How well do first-principles methods describe RbCO2N4 (C2/c)?

Volume: calculated: r2SCAN+rVV10 13.56 Å³/atom; HSE06 15.15 Å³/atom; r²SCAN 14.22 Å³/atom | lab: 13.92 Å³/atom (153 K, diffraction)